Compound  Space group  System  Functional  Remark  net magnetization [μ_B/atom]  measured
AlCo<sub>2</sub>Ir  P4/mmm  -  DFT-PBE  doubtful  0.14  -
Al<sub>2</sub>Mn<sub>3</sub>Ta<sub>3</sub>  R3m  -  DFT-PBE  doubtful  0.07  -
NiMn<sub>3</sub>Ag<sub>4</sub>O<sub>8</sub>  C2/m  -  PBE+U  -  0.81  -
Ba2Ni3AgO6  Fmmm  -  DFT (r2SCAN)  -  0.08  -
La2TiMnO6  Fm-3m  -  WC  -  0.10  -
Co3Pt3Ni2  Pmm2  -  DFT-PBEsol  -  0.95  -
B8 FeO  P63/mmc  +4.5% uniaxial strain along [11-20]  DFT-PBEsol  -  0.00  -
FeMnB<sub>2</sub>  Pmc2<sub>1</sub>  -  DFT-PBE  -  0.80  FeMnB2 (alloy, Pnma): saturation moment per atom 0.6816 μB (magnetometry)
CrNaSe<sub>2</sub>  R-3m  +2% isotropic strain within the (0001) plane  PW91  -  0.75  unstrained CrNaSe2 (R-3m): saturation moment per atom 0.75 μB (single crystal, in a saturating field, 2 K, SQUID magnetometry)
TiCsSSe  Pmm2  -  DFT-PBEsol  -  0.25  -
CoBC  P-6m2  -  DFT-PBEsol  -  0.55  -
Eu4IrCd  F-43m  -  PBE+U  -  4.83  -